Relaxed structures from a DFT study of Cr on Al's site in Y3Al5O12 (Ia-3d)

They can include metastable forms and reference structures, such as a clean host or a free molecule. Learned potentials proposed many of the starting structures, and made any amorphous part.

A periodic cell (Al19CrO48Y12, charge +3), relaxed in r2SCAN with forces of up to 0.16 eV/Å left:
80
Lattice="6.0052 6.0052 -6.0052 6.0052 6.0052 6.0052 6.0052 -6.0052 -6.0052" pbc="T T T"
O 11.62 0.541 -10.295
Al 10.48 -0.024 -8.978
O 13.217 2.376 -8.646
O 9.387 1.224 -8.409
Al 12.006 2.985 -7.499
O 8.369 3.388 -7.231
O 7.789 -0.354 -6.617
O 6.546 -4.288 -6.396
O 11.402 1.78 -6.362
O 12.621 4.211 -6.379
Al 8.992 -1.493 -6.012
Al 6.007 0 -6.007
Y 9.011 1.499 -6.01
Al 9.042 4.476 -6.03
Y 14.921 4.472 -6.013
O 6.593 1.799 -5.645
O 7.725 5.618 -5.464
O 10.219 -0.373 -5.397
O 13.81 6.367 -5.419
O 8.383 -2.64 -4.802
O 14.402 2.623 -4.794
O 9.61 3.381 -4.786
Y 6.013 -2.909 -4.471
Al 6.031 2.971 -4.478
Y 12.007 3.004 -4.51
O 6.38 -0.609 -4.214
O 12.375 0.587 -4.208
O 11.658 5.395 -4.226
O 8.629 1.214 -3.616
O 15.396 4.781 -3.646
O 9.373 7.21 -3.629
O 4.785 2.404 -3.382
O 7.231 3.644 -3.387
O 13.225 8.396 -3.385
Y 10.475 -0.005 -3.095
Al 3.005 -3.002 -3.005
Y 4.512 0.005 -3.004
Al 7.499 0.006 -2.987
Al 9.009 3.003 -3.004
Al 10.52 6 -3.021
Y 13.509 6.003 -3.004
Y 7.54 6.011 -2.912
O 4.794 -2.389 -2.624
O 10.787 2.363 -2.621
O 13.232 3.603 -2.628
O 8.645 -1.206 -2.379
O 2.622 1.224 -2.365
O 9.389 4.793 -2.391
O 6.362 0.61 -1.782
O 5.642 5.418 -1.802
O 11.638 6.615 -1.794
Y 6.011 3 -1.5
Al 11.988 3.035 -1.532
Y 12.008 8.917 -1.536
O 8.41 2.627 -1.222
O 3.616 3.383 -1.216
O 9.635 8.645 -1.206
O 4.208 -0.362 -0.589
O 7.799 6.378 -0.612
O 10.291 0.387 -0.547
O 11.425 4.207 -0.363
Cr 0.002 0 -0.002
Al 6.007 0 -0.001
Y 3.097 1.535 0.002
Al 8.978 1.529 0.021
Y 9.007 4.507 0.004
Al 6.006 6.005 -0.002
Al 9.027 7.498 0.004
O 5.397 1.793 0.371
O 6.616 4.226 0.352
O 11.472 10.294 0.387
O 10.23 6.359 0.609
O 9.651 2.619 1.223
Al 6.013 3.02 1.489
O 8.633 4.783 2.401
O 4.803 3.628 2.637
Al 3.005 3.003 3.001
Al 7.537 6.028 2.969
Al 9.009 9.008 3
O 6.397 5.462 4.282

A periodic cell (Al19CrO48Y12, charge +1, atomic moments summing to 1.8 μB), relaxed in r2SCAN with forces of up to 0.18 eV/Å left:
80
Lattice="6.0052 6.0052 -6.0052 6.0052 6.0052 6.0052 6.0052 -6.0052 -6.0052" pbc="T T T"
O 11.629 0.588 -10.242
Al 10.487 -0.015 -8.999
O 13.218 2.396 -8.65
O 9.377 1.22 -8.415
Al 12.005 3.002 -7.512
O 8.386 3.379 -7.234
O 7.788 -0.363 -6.623
O 6.614 -4.194 -6.379
O 11.403 1.788 -6.379
O 12.613 4.221 -6.384
Al 9.001 -1.492 -6.016
Al 12.009 0.006 -6.015
Y 9.003 1.503 -6.018
Al 9.021 4.492 -6.026
Y 14.985 4.492 -6.015
O 6.607 1.786 -5.641
O 10.22 -0.365 -5.405
O 7.778 5.632 -5.424
O 13.802 6.375 -5.416
O 8.403 -2.622 -4.796
O 14.402 2.632 -4.8
O 9.608 3.377 -4.797
Y 6.013 -2.953 -4.503
Al 6.014 2.989 -4.501
Y 12.005 3.009 -4.515
O 6.376 -0.604 -4.225
O 12.376 0.602 -4.223
O 11.642 5.404 -4.23
O 8.634 1.216 -3.617
O 15.376 4.787 -3.626
O 9.371 7.22 -3.624
O 4.788 2.403 -3.379
O 7.223 3.625 -3.385
O 13.222 8.405 -3.385
Y 10.493 -0.002 -3.054
Al 9.004 -2.999 -3.011
Y 4.506 0.008 -3.01
Al 7.501 0.005 -3.004
Al 9.006 3.006 -3.011
Al 15.01 3.007 -3.011
Y 7.519 6.014 -2.969
Al 10.51 6.01 -3.018
Y 13.506 6.007 -3.013
O 4.787 -2.39 -2.636
O 10.79 2.388 -2.636
O 13.222 3.612 -2.643
O 8.64 -1.206 -2.398
O 2.634 1.226 -2.397
O 9.378 4.797 -2.407
O 6.368 0.61 -1.792
O 5.635 5.411 -1.8
O 11.635 6.619 -1.797
Y 6.005 3.003 -1.508
Al 11.998 3.025 -1.52
Y 11.998 8.971 -1.514
O 8.403 2.638 -1.225
O 3.609 3.382 -1.222
O 9.609 8.637 -1.226
O 4.208 -0.361 -0.605
O 10.234 0.383 -0.593
O 7.792 6.377 -0.618
O 11.403 4.228 -0.379
Al 6.003 0.004 -0.008
Cr 12.009 0.004 -0.006
Y 3.026 1.522 -0.008
Al 8.989 1.524 0.004
Y 9.008 4.511 -0.006
Al 12.008 6.01 -0.009
Al 9.008 7.507 -0.008
O 5.396 1.794 0.362
O 6.608 4.226 0.356
O 11.398 10.212 0.362
O 10.221 6.377 0.6
O 9.624 2.635 1.213
Al 6.005 3.013 1.489
O 8.633 4.794 2.393
O 4.792 3.618 2.628
Al 9.005 3.008 2.994
Al 7.522 6.028 2.979
O 6.383 5.422 4.223

A periodic cell (Al19CrO48Y12, charge -1, atomic moments summing to 3.5 μB), relaxed in r2SCAN with forces of up to 0.33 eV/Å left:
80
Lattice="6.0052 6.0052 -6.0052 6.0052 6.0052 6.0052 6.0052 -6.0052 -6.0052" pbc="T T T"
O 11.632 0.748 -10.031
Al 10.498 0.015 -8.94
O 13.244 2.431 -8.631
O 9.338 1.215 -8.364
Al 12.012 3.005 -7.517
O 8.42 3.38 -7.215
O 7.79 -0.388 -6.609
O 6.731 -4.053 -6.387
O 11.406 1.783 -6.398
O 12.609 4.215 -6.374
Al 9.009 -1.509 -6.004
Al 6.007 0.001 -6.007
Y 9.002 1.497 -6.004
Al 9.042 4.5 -6.001
Y 15.03 4.503 -6.013
O 6.642 1.761 -5.639
O 10.22 -0.368 -5.403
O 13.786 6.372 -5.385
O 7.892 5.628 -5.322
O 8.424 -2.624 -4.777
O 14.418 2.638 -4.792
O 9.632 3.355 -4.793
Y 6.02 -3.008 -4.504
Al 5.992 2.943 -4.494
Y 12.011 2.995 -4.521
O 12.389 0.646 -4.259
O 6.38 -0.597 -4.215
O 11.626 5.408 -4.225
O 8.649 1.217 -3.604
O 15.395 4.802 -3.583
O 9.369 7.22 -3.601
O 7.209 3.585 -3.379
O 13.231 8.404 -3.373
O 4.793 2.362 -3.335
Al 3.004 -3.003 -3.004
Y 4.517 -0.003 -2.995
Al 7.52 -0.002 -3.002
Y 10.533 -0.02 -3.004
Al 3.003 3.002 -3.004
Al 9.009 3.003 -3.005
Y 7.482 6.026 -3.005
Al 10.499 6.008 -3.007
Y 13.51 6.009 -3.013
O 13.224 3.643 -2.676
O 4.787 -2.397 -2.634
O 10.809 2.421 -2.631
O 8.649 -1.215 -2.407
O 2.624 1.201 -2.428
O 9.37 4.789 -2.405
O 6.395 0.599 -1.784
O 5.628 5.358 -1.75
O 11.641 6.602 -1.795
Y 6.005 3.009 -1.493
Al 12.025 3.062 -1.516
Y 11.998 9.015 -1.501
O 8.386 2.652 -1.216
O 3.6 3.367 -1.218
O 9.594 8.628 -1.231
O 10.126 0.378 -0.687
O 4.233 -0.364 -0.624
O 7.799 6.372 -0.605
O 11.377 4.245 -0.371
Cr 0 0 0
Al 6.007 0 -0.002
Y 2.989 1.503 0.004
Al 8.977 1.507 -0.008
Y 9.019 4.507 -0.003
Al 6.006 6.005 -0.002
Al 9.009 7.514 -0.005
O 5.411 1.791 0.365
O 6.613 4.222 0.388
O 11.286 10.059 0.378
O 10.229 6.393 0.601
O 9.598 2.626 1.207
Al 6.006 3.002 1.509
O 8.681 4.792 2.357
O 4.774 3.574 2.623
Al 7.517 5.989 2.931
Al 3.004 3.003 3.001
O 6.383 5.259 4.023

A periodic cell (Al19CrO48Y12, atomic moments summing to 2.7 μB), relaxed in r2SCAN with forces of up to 0.16 eV/Å left:
80
Lattice="6.0052 6.0052 -6.0052 6.0052 6.0052 6.0052 6.0052 -6.0052 -6.0052" pbc="T T T"
O 11.638 0.654 -10.173
Al 10.499 0.004 -8.992
O 13.225 2.407 -8.647
O 9.365 1.22 -8.401
Al 12.008 3.006 -7.517
O 8.406 3.378 -7.226
O 7.788 -0.371 -6.617
O 6.652 -4.155 -6.386
O 11.405 1.791 -6.388
O 12.609 4.22 -6.382
Al 9.004 -1.499 -6.012
Al 12.008 0.005 -6.013
Y 9 1.501 -6.014
Al 9.029 4.499 -6.014
Y 14.998 4.504 -6.015
O 6.615 1.784 -5.644
O 10.218 -0.364 -5.412
O 7.848 5.638 -5.364
O 13.787 6.377 -5.401
O 8.405 -2.628 -4.795
O 14.407 2.638 -4.797
O 9.622 3.365 -4.799
Y 6.003 -2.985 -4.51
Al 6.003 2.983 -4.503
Y 12.009 3.005 -4.512
O 6.371 -0.596 -4.224
O 12.377 0.618 -4.233
O 11.632 5.406 -4.228
O 8.636 1.221 -3.615
O 15.383 4.798 -3.61
O 9.375 7.228 -3.612
O 4.788 2.391 -3.368
O 7.215 3.606 -3.382
O 13.224 8.408 -3.382
Al 9.006 -2.998 -3.011
Y 4.501 0.003 -3.008
Al 7.507 0.004 -3.01
Y 10.502 0.003 -3.023
Al 9.006 3.007 -3.011
Al 15.011 3.008 -3.01
Y 7.512 6.01 -2.998
Al 10.503 6.011 -3.012
Y 13.505 6.011 -3.013
O 13.223 3.624 -2.651
O 4.787 -2.395 -2.641
O 10.795 2.407 -2.639
O 8.635 -1.214 -2.41
O 2.628 1.218 -2.411
O 9.375 4.793 -2.406
O 6.377 0.607 -1.794
O 5.635 5.398 -1.788
O 11.638 6.611 -1.797
Y 6.002 3.011 -1.506
Al 12.007 3.032 -1.518
Y 12.008 8.999 -1.516
O 8.389 2.647 -1.223
O 3.604 3.377 -1.224
O 9.605 8.643 -1.226
O 10.162 0.375 -0.657
O 4.224 -0.365 -0.621
O 7.792 6.38 -0.609
O 11.395 4.231 -0.377
Al 6.002 0.004 -0.008
Cr 12.008 0.005 -0.009
Y 3.013 1.509 -0.007
Al 8.981 1.513 -0.008
Y 9.01 4.512 -0.01
Al 12.007 6.01 -0.009
Al 9.006 7.514 -0.009
O 5.401 1.794 0.36
O 6.607 4.224 0.367
O 11.36 10.169 0.363
O 10.222 6.386 0.596
O 9.605 2.635 1.204
Al 6.002 3.008 1.496
O 8.646 4.794 2.378
O 4.784 3.608 2.625
Al 9.005 3.007 2.994
Al 7.514 6.01 2.97
O 6.375 5.36 4.151

A periodic cell (Al19CrO48Y12, charge +2, atomic moments summing to 0.9 μB), relaxed in r2SCAN with forces of up to 0.13 eV/Å left:
80
Lattice="6.0052 6.0052 -6.0052 6.0052 6.0052 6.0052 6.0052 -6.0052 -6.0052" pbc="T T T"
O 11.631 0.559 -10.263
Al 10.484 -0.021 -8.987
O 13.222 2.386 -8.637
O 9.382 1.22 -8.408
Al 12.009 2.993 -7.498
O 8.376 3.38 -7.23
O 7.789 -0.357 -6.611
O 6.559 -4.256 -6.385
O 11.404 1.783 -6.364
O 12.62 4.216 -6.374
Al 8.997 -1.494 -6.007
Al 6.006 -0.001 -6.002
Y 9.01 1.501 -6.009
Al 9.032 4.481 -6.027
Y 14.944 4.48 -6.011
Cr 6.008 6.005 -6.004
O 6.598 1.797 -5.639
O 7.753 5.626 -5.452
O 10.22 -0.371 -5.394
O 13.806 6.372 -5.412
O 8.391 -2.636 -4.796
O 14.403 2.626 -4.792
O 9.607 3.379 -4.787
Y 6.013 -2.938 -4.476
Al 6.03 2.982 -4.478
Y 12.006 3.004 -4.506
O 6.379 -0.607 -4.214
O 12.378 0.592 -4.208
O 11.653 5.398 -4.221
O 8.63 1.214 -3.612
O 15.389 4.78 -3.636
O 9.375 7.214 -3.619
O 4.79 2.405 -3.377
O 7.232 3.636 -3.376
O 13.222 8.398 -3.379
Y 10.485 -0.004 -3.07
Al 3.002 -3.001 -3.001
Y 4.509 0.004 -3.001
Al 7.5 0.004 -2.99
Al 3.004 3.003 -3.002
Al 9.008 3.004 -3.001
Al 10.518 6.003 -3.013
Y 13.51 6.001 -3.001
Y 7.531 6.013 -2.934
O 4.793 -2.392 -2.623
O 10.786 2.372 -2.627
O 13.228 3.602 -2.627
O 8.644 -1.207 -2.384
O 2.629 1.226 -2.369
O 9.387 4.794 -2.39
O 6.365 0.61 -1.782
O 5.637 5.415 -1.794
O 11.64 6.615 -1.788
Y 6.011 3.003 -1.498
Al 11.988 3.025 -1.524
Y 12.004 8.942 -1.524
O 8.411 2.628 -1.215
O 3.613 3.381 -1.212
O 9.628 8.642 -1.207
O 4.21 -0.363 -0.59
O 10.265 0.382 -0.551
O 7.796 6.377 -0.61
O 11.419 4.209 -0.362
Al 6.006 0.002 0.001
Y 3.072 1.528 0.007
Al 8.987 1.526 0.025
Y 9.008 4.506 0.007
Al 6.005 6.006 0.001
Al 9.02 7.5 0.004
O 5.396 1.793 0.371
O 6.614 4.224 0.36
O 11.46 10.266 0.383
O 10.227 6.364 0.61
O 9.639 2.628 1.228
Al 6.008 3.016 1.495
O 8.633 4.789 2.406
O 4.796 3.622 2.637
Al 3.003 3.004 3.003
Al 7.531 6.03 2.983
O 6.385 5.453 4.26

A periodic cell (Al19CrO48Y12, charge +3), relaxed in r2SCAN with forces of up to 0.16 eV/Å left:
80
Lattice="6.0052 6.0052 -6.0052 6.0052 6.0052 6.0052 6.0052 -6.0052 -6.0052" pbc="T T T"
O 11.648 0.634 -10.203
Al 10.511 -0.001 -9.008
Al 9.017 2.987 -8.977
O 13.274 2.399 -8.64
O 9.373 1.194 -8.377
Al 12.024 3.007 -7.506
O 8.409 3.388 -7.204
O 7.744 -0.372 -6.61
O 6.605 -4.201 -6.394
O 11.439 1.753 -6.407
O 12.571 4.236 -6.33
Al 5.998 -5.975 -5.992
Al 8.996 -1.502 -6.002
Y 9.015 1.499 -6.026
Al 9.022 4.518 -5.989
Y 15.022 4.506 -5.988
Al 6.021 -0.047 -5.876
O 6.565 1.769 -5.682
O 10.215 -0.371 -5.415
O 7.829 5.681 -5.351
O 13.749 6.377 -5.401
O 8.45 -2.679 -4.773
O 14.415 2.617 -4.807
O 9.638 3.377 -4.778
Y 5.998 -3.021 -4.507
Y 12.056 2.866 -4.524
Al 6.019 2.998 -4.506
O 6.381 -0.649 -4.181
O 12.39 0.582 -4.235
O 11.513 5.456 -4.183
O 8.632 1.179 -3.654
O 15.378 4.811 -3.637
O 9.504 7.182 -3.556
O 4.8 2.412 -3.374
O 7.269 3.606 -3.374
O 13.189 8.352 -3.327
Al 8.993 -2.871 -2.957
Y 4.493 0 -3.003
Al 7.507 0.001 -3.003
Y 10.518 0 -3.002
Al 8.994 2.874 -3.05
Al 15.023 3.018 -3.034
Y 7.418 6.003 -3.002
Cr 10.508 6.003 -3.005
Y 13.601 6.004 -3.003
O 10.791 2.389 -2.655
O 13.19 3.658 -2.68
O 4.8 -2.413 -2.633
O 9.504 4.825 -2.453
O 8.632 -1.178 -2.353
O 2.624 1.233 -2.421
O 6.381 0.651 -1.824
O 5.642 5.372 -1.808
O 11.511 6.555 -1.827
Y 5.999 3.024 -1.503
Al 11.997 3.021 -1.516
Y 12.055 9.146 -1.482
O 8.449 2.678 -1.234
O 3.577 3.403 -1.25
O 9.637 8.633 -1.231
O 7.83 6.33 -0.656
O 4.224 -0.349 -0.614
O 10.215 0.371 -0.591
O 11.38 4.232 -0.376
Al 6.021 0.046 -0.13
Y 2.959 1.521 -0.139
Al 8.996 1.502 -0.006
Al 5.997 5.975 -0.015
Al 9.023 7.493 -0.018
Y 8.965 4.484 0.136
O 5.375 1.774 0.374
O 6.606 4.202 0.387
O 11.438 10.258 0.4
O 10.229 6.354 0.613
O 9.581 2.601 1.249
Al 5.992 2.985 1.515
O 8.63 4.772 2.419
O 4.786 3.615 2.653
Al 7.508 6.005 3.002
O 6.385 5.424 4.233

A periodic cell (Al19CrO48Y12, charge +1, atomic moments summing to 1.8 μB), relaxed in r2SCAN with forces of up to 0.21 eV/Å left:
80
Lattice="6.0052 6.0052 -6.0052 6.0052 6.0052 6.0052 6.0052 -6.0052 -6.0052" pbc="T T T"
O 11.645 0.62 -10.223
Al 10.514 0.008 -9.013
O 13.244 2.408 -8.642
O 9.379 1.217 -8.401
Al 12.018 3.015 -7.512
O 8.409 3.386 -7.222
O 7.785 -0.363 -6.611
O 6.614 -4.208 -6.387
O 11.419 1.785 -6.392
O 12.607 4.231 -6.365
Al 6.01 -5.99 -6.007
Al 9.012 -1.495 -6.007
Al 6.017 -0.014 -5.96
Y 9.018 1.51 -6.018
Al 9.017 4.516 -6.005
Y 15.021 4.512 -6.004
O 6.6 1.787 -5.656
O 10.227 -0.362 -5.407
O 7.804 5.654 -5.394
O 13.79 6.384 -5.409
O 8.425 -2.64 -4.788
O 14.417 2.635 -4.798
O 9.625 3.384 -4.79
Y 6.008 -3.002 -4.508
Al 6.012 3.007 -4.511
Y 12.033 2.957 -4.517
O 6.384 -0.611 -4.211
O 12.388 0.61 -4.226
O 11.639 5.416 -4.222
O 8.641 1.209 -3.627
O 15.387 4.805 -3.621
O 9.39 7.228 -3.601
O 4.796 2.408 -3.38
O 7.238 3.61 -3.38
O 13.224 8.401 -3.366
Al 3.009 -2.998 -2.999
Al 9.007 -2.946 -2.988
Y 4.507 0.007 -3.007
Al 7.512 0.007 -3.006
Y 10.518 0.007 -3.007
Al 9.005 2.957 -3.026
Al 15.02 3.015 -3.016
Y 7.473 6.014 -3.007
Cr 10.51 6.008 -3.002
Y 13.55 6.013 -3.01
O 4.796 -2.393 -2.639
O 10.799 2.406 -2.644
O 13.225 3.626 -2.649
O 8.642 -1.196 -2.388
O 2.635 1.226 -2.406
O 9.383 4.794 -2.408
O 6.382 0.626 -1.804
O 5.641 5.399 -1.799
O 11.639 6.609 -1.791
Y 6.005 3.017 -1.507
Al 12.013 3.016 -1.511
Y 12.032 9.069 -1.5
O 8.421 2.654 -1.226
O 3.604 3.391 -1.232
O 9.626 8.644 -1.223
O 4.224 -0.354 -0.609
O 10.228 0.378 -0.606
O 7.804 6.372 -0.619
O 11.402 4.227 -0.376
Al 6.016 0.026 -0.054
Y 2.993 1.516 -0.057
Al 9.011 1.51 -0.008
Y 8.995 4.503 0.049
Al 6.008 6.006 -0.01
Al 9.017 7.511 -0.011
O 5.399 1.792 0.367
O 6.613 4.223 0.372
O 11.419 10.241 0.374
O 10.229 6.375 0.6
O 9.61 2.63 1.221
Al 6.007 3.005 1.501
O 8.64 4.795 2.396
O 4.795 3.617 2.636
Al 7.511 6.014 2.998
O 6.383 5.41 4.216

A periodic cell (Al19CrO48Y12, charge -1, atomic moments summing to 3.4 μB), relaxed in r2SCAN with forces of up to 0.15 eV/Å left:
80
Lattice="6.0052 6.0052 -6.0052 6.0052 6.0052 6.0052 6.0052 -6.0052 -6.0052" pbc="T T T"
O 11.633 0.599 -10.23
Al 10.511 0 -9.008
O 13.179 2.434 -8.645
O 9.389 1.229 -8.419
Al 11.98 3.007 -7.512
O 8.412 3.377 -7.224
O 7.819 -0.371 -6.6
O 6.6 -4.212 -6.36
O 11.394 1.794 -6.373
O 12.65 4.203 -6.423
Al 9.025 -1.497 -6.007
Al 6.034 0.033 -6.012
Al 12.009 0.001 -6.006
Y 9.009 1.5 -6.014
Al 9.011 4.5 -5.993
Y 15.016 4.505 -5.996
Al 12.043 5.971 -6.004
O 6.643 1.801 -5.59
O 10.232 -0.363 -5.397
O 7.783 5.623 -5.413
O 13.825 6.377 -5.414
O 8.373 -2.585 -4.796
O 14.418 2.627 -4.787
O 9.597 3.355 -4.787
Y 6.003 -2.987 -4.513
Al 5.977 2.999 -4.499
Y 12.029 3.01 -4.501
O 11.834 5.236 -4.261
O 6.364 -0.595 -4.217
O 12.383 0.591 -4.219
O 8.641 1.203 -3.608
O 15.394 4.776 -3.593
O 9.203 7.318 -3.635
O 4.772 2.38 -3.365
O 7.176 3.573 -3.367
O 13.252 8.441 -3.402
Al 8.97 -2.973 -3
Y 4.49 0 -3.005
Al 7.501 0.001 -3.005
Y 10.517 0 -3.002
Al 3.002 2.99 -2.985
Al 8.974 2.977 -3.005
Y 7.51 6.004 -3.002
Cr 10.498 6.006 -3.027
Y 13.505 6.004 -3
O 4.771 -2.38 -2.641
O 10.792 2.391 -2.629
O 13.254 3.567 -2.602
O 8.64 -1.201 -2.399
O 2.637 1.203 -2.384
O 9.212 4.698 -2.369
O 6.364 0.597 -1.79
O 5.627 5.406 -1.781
O 11.823 6.766 -1.75
Y 6.004 2.986 -1.496
Al 12.009 3.002 -1.501
Y 12.023 8.995 -1.504
O 8.375 2.587 -1.211
O 3.629 3.354 -1.192
O 9.594 8.657 -1.22
O 4.233 -0.382 -0.578
O 10.232 0.363 -0.608
O 7.782 6.388 -0.594
O 11.415 4.251 -0.4
Y 9.016 4.508 -0.054
Y 3.006 1.498 0.05
Al 9.026 1.499 0
Al 9.011 7.511 -0.014
Al 12.009 12.008 -0.001
O 5.41 1.751 0.402
O 6.6 4.21 0.353
O 11.394 10.216 0.367
O 10.237 6.387 0.577
O 9.633 2.651 1.192
Al 6.003 3.003 1.501
O 8.642 4.802 2.384
O 4.785 3.614 2.627
Al 9.006 3.015 2.985
Al 7.51 6.005 3.003
O 6.378 5.413 4.217

A periodic cell (Al19CrO48Y12, charge -3, atomic moments summing to 2 μB), relaxed in r2SCAN with forces of up to 0.17 eV/Å left:
80
Lattice="6.0052 6.0052 -6.0052 6.0052 6.0052 6.0052 6.0052 -6.0052 -6.0052" pbc="T T T"
O 11.622 0.594 -10.233
Al 10.508 -0.001 -9.009
O 13.189 2.439 -8.635
O 9.393 1.227 -8.423
Al 11.988 3.002 -7.51
O 8.421 3.383 -7.22
O 7.82 -0.372 -6.595
O 6.597 -4.21 -6.377
O 11.405 1.779 -6.394
O 12.641 4.2 -6.426
Al 9.023 -1.502 -6.02
Al 6.034 0.044 -6.018
Y 9.038 1.498 -5.971
Al 9.003 4.503 -5.992
Y 15.024 4.507 -6.026
Al 12.036 5.962 -5.992
O 6.636 1.806 -5.585
O 10.246 -0.402 -5.414
O 7.773 5.619 -5.42
O 13.824 6.376 -5.418
O 8.376 -2.574 -4.802
O 14.427 2.624 -4.793
O 9.588 3.386 -4.77
Y 5.999 -2.978 -4.51
Al 5.98 3.004 -4.504
Y 12.001 2.983 -4.498
O 11.814 5.25 -4.26
O 6.378 -0.58 -4.229
O 12.42 0.584 -4.232
O 8.604 1.218 -3.594
O 15.398 4.776 -3.59
O 9.227 7.324 -3.647
O 4.77 2.388 -3.386
O 7.182 3.573 -3.382
O 13.257 8.442 -3.403
Al 8.972 -2.975 -3.011
Y 4.498 -0.003 -3.008
Al 7.495 0 -3
Y 10.516 0.017 -3.021
Al 3.004 2.99 -2.997
Al 8.97 2.979 -2.995
Y 7.518 6.003 -3.001
Cr 10.475 6.006 -3.005
Y 13.498 6.003 -3.001
O 4.771 -2.388 -2.62
O 10.781 2.413 -2.596
O 13.257 3.564 -2.605
O 8.617 -1.211 -2.408
O 2.631 1.209 -2.4
O 9.231 4.689 -2.361
O 6.373 0.578 -1.776
O 5.616 5.407 -1.781
O 11.814 6.76 -1.745
Y 6.006 2.983 -1.498
Al 12.014 3.013 -1.501
Y 12.021 9.013 -1.508
O 8.373 2.572 -1.205
O 3.617 3.36 -1.208
O 9.591 8.638 -1.233
O 4.23 -0.394 -0.574
O 10.239 0.387 -0.597
O 7.777 6.394 -0.593
O 11.428 4.265 -0.416
Al 12.007 0.005 -0.004
Y 3.002 1.499 0.048
Al 9.024 1.499 0.009
Y 9.01 4.506 -0.046
Al 6.006 5.999 -0.001
Al 9.006 7.511 -0.018
O 5.42 1.743 0.415
O 6.599 4.21 0.373
O 11.398 10.226 0.375
O 10.239 6.405 0.572
O 9.623 2.637 1.206
Al 6.007 2.994 1.503
O 8.634 4.79 2.4
O 4.781 3.595 2.606
Al 9.011 3.011 2.996
Al 7.516 6.003 3.003
O 6.402 5.419 4.225

A periodic cell (Al19CrO48Y12, charge -3, atomic moments summing to 3.3 μB), relaxed in r2SCAN with forces of up to 0.16 eV/Å left:
80
Lattice="6.0052 6.0052 -6.0052 6.0052 6.0052 6.0052 6.0052 -6.0052 -6.0052" pbc="T T T"
O 11.635 0.591 -10.232
Al 10.508 0 -9.009
O 13.196 2.422 -8.641
O 9.382 1.224 -8.418
Al 11.99 2.993 -7.522
O 8.42 3.377 -7.215
O 7.822 -0.368 -6.588
O 12.667 4.2 -6.464
O 6.597 -4.212 -6.378
O 11.396 1.797 -6.378
Al 9.029 -1.486 -6.017
Al 6.038 0.029 -5.981
Y 9.007 1.506 -6.005
Al 9.019 4.504 -5.988
Y 15.014 4.498 -6.007
Al 12.044 5.976 -6.031
O 6.661 1.805 -5.548
O 10.242 -0.366 -5.407
O 7.775 5.614 -5.435
O 13.828 6.373 -5.424
O 8.353 -2.541 -4.808
O 14.425 2.629 -4.797
O 9.59 3.37 -4.766
Y 6.008 -3.003 -4.512
Al 5.985 3.012 -4.491
Y 12.004 3.041 -4.504
O 11.81 5.254 -4.364
O 6.373 -0.591 -4.209
O 12.391 0.587 -4.221
O 9.205 7.368 -3.755
O 8.64 1.205 -3.598
O 15.387 4.781 -3.595
O 4.774 2.401 -3.368
O 7.192 3.583 -3.372
O 13.244 8.437 -3.397
Al 8.975 -2.975 -3.032
Y 4.488 0 -3.005
Al 7.507 0 -3.004
Y 10.526 0 -3.004
Al 2.999 2.999 -2.998
Al 8.975 2.975 -2.975
Y 7.589 6.005 -3.003
Cr 10.507 6.004 -3.005
Y 13.428 6.005 -3.002
O 4.774 -2.402 -2.639
O 10.785 2.386 -2.609
O 13.244 3.573 -2.61
O 8.64 -1.205 -2.409
O 2.629 1.217 -2.415
O 9.205 4.642 -2.252
O 6.373 0.591 -1.798
O 5.63 5.415 -1.78
O 11.809 6.756 -1.644
Y 6.009 3.004 -1.497
Al 12 3.02 -1.501
Y 12.005 8.969 -1.5
O 8.353 2.541 -1.199
O 3.617 3.374 -1.207
O 9.589 8.641 -1.242
O 4.23 -0.392 -0.619
O 10.242 0.365 -0.6
O 7.775 6.398 -0.572
O 11.428 4.243 -0.367
Al 0.005 -0.005 -0.004
Y 3.009 1.503 0.044
Al 9.029 1.486 0.01
Y 9.015 4.502 -0.045
Al 6.01 6.011 0.002
Al 9.019 7.507 -0.019
O 5.423 1.763 0.364
O 6.596 4.212 0.371
O 11.396 10.214 0.371
O 10.235 6.397 0.616
O 9.621 2.631 1.206
Al 5.995 2.985 1.498
O 8.634 4.787 2.413
O 4.78 3.619 2.607
Al 9.004 3.006 2.996
Al 7.509 6.005 3.002
O 6.385 5.418 4.219
